First-principles data

formula & symmetry & system & method & remark & calculated Eg (direct) [eV] & expt. \\
\hline
LiNO3 & #167 & +2.4% (0001) biaxial strain, out-of-plane dimension fixed & GGA-PBEsol & - & 3.403 & - \\
CLi2N2 & #139 & shear strain of +3.6% between the [100] and [001] directions & TPSS & - & 4.244 & - \\
zinc-blende BP & #216 & - & GW (G0W0@PBE) & - & 4.330 & BP (F-43m): smallest direct gap = 4.25 eV (film, photo- and electroreflectance) \\
MgAl2O4 spinel & Fd-3m & -1.5% biaxial strain in the (001) plane & PBE0@PBE & - & 7.929 & - \\
Al2InP2Sb & #119 & - & LDA & - & 0.916 & - \\
zinc-blende AlP & F-43m & +1.2% shear strain between [110] and [001] & HSE & - & 4.146 & unstrained AlP (F-43m): smallest direct gap = 3.6 eV (298 K) \\
alpha-H2Mg & #136 & shear strain of +2.25% between the [001] and [100] directions & HSE06@PBE & - & 5.767 & - \\
2H-CSi & - & +1.6% (11-20) biaxial strain, out-of-plane dimension fixed & PBE0 & - & 5.762 & unstrained CSi (cubic, F-43m): smallest direct gap = 6.0 eV (300 K) \\
cubic perovskite CsCaBr3 & Pm-3m & - & PBE0@PBE & - & 6.597 & - \\
H4Na2Pt & #139 & ε_biax = +2% in the (001) plane & HSE & - & 3.309 & - \\
Al2Cs2O7Sb2 & #164 & - & HSE & - & 4.794 & - \\
Ag2PbS2 & #164 & - & LDA & doubtful: the gap is so narrow that the bands may be crossed or inverted & 0.220 & - \\